Calculated properties

orthorhombic Cu$_{3}$TaAs$_{2}$I$_{2}$ in Cmm2
functional: GGA-PBEsol
lattice parameter a: 8.070 Å
length of lattice vector b: 8.153 Å
unit-cell edge length c: 5.799 Å
mass density: 6.747 g/cm³
mean nearest-neighbor separation: 2.448 Å

Al₆Mn₆Y in No. 71
functional: GGA-PBE
ΔE$_{f}$: -0.25 eV atom⁻¹

FeNi in Pm-3m
functional: MS2
density of states within about 0.2 eV of the Fermi energy: 1.090 states/eV per atom
average v$_{F}$: 3.499 10⁵ m/s
spin polarization ratio near the Fermi energy: -70.05 %
maximum atom-resolved spin moment: 2.932 Bohr magnetons
lab value: FeNi (alloy, Fm-3m): ordered moment = 2.6 μB (for Fe, neutron diffuse scattering)

orthorhombic SbTaCl$_{8}$ in Cmmm
functional: PBE+D3(BJ)
maximum first-shell bond length around tantalum: 2.392 Å

LiV2O4 in Fd-3m, started as Fd-3m
functional: r²SCAN
remark: doubtful: it includes the strain energy of another functional's geometry
relative energy vs. the P21/m polymorph: -77.61 meV per atom

Sn3SiGe2 in Imm2, -2% biaxial strain in the (001) plane
functional: DFT-LDA
remark: doubtful
density of states within about 0.2 eV of the Fermi energy: 0.055 states/eV per atom

tetragonal ScNbO$_{4}$ in P-4m2, in the YNbO$_{4}$ lattice
functional: GGA-PBEsol
remark: doubtful
m$_{h}$* (harmonic average over directions): 1.779 m₀

CoAgAl2 in P4/mmm
functional: GGA-PBEsol
density of states within about 0.2 eV of the Fermi energy: 0.352 states/eV per atom
average v$_{F}$: 5.802 10⁵ m/s
spin polarization ratio near the Fermi energy: 2.10 %
Voigt–Reuss–Hill shear modulus: 64.19 GPa
Young's modulus (Voigt–Reuss–Hill average): 166.7 GPa
elastic tensor component C$_{11}$: 243.2 GPa

tetragonal Cs$_{6}$CoZnCl$_{10}$ in I-42m
functional: SCAN
maximum atom-resolved spin moment: 2.470 Bohr magnetons

δ-WN
functional: GGA-PBEsol
bulk modulus B: 407 GPa
lab value: bulk modulus = 383 GPa

monoclinic GeSiN$_{2}$O in Cc
functional: GLLB-SC
average electron effective mass: 0.44 m₀

orthorhombic W$_{3}$MoS$_{4}$Se$_{4}$ in Pmm2, biaxial ε$_{∥}$ = -2%, (010) plane
functional: GFN1-xTB (tight binding)
strain energy E$_{s}$: 9.723 meV per atom
average in-plane normal stress (+ tensile, − compressive): -4.489 GPa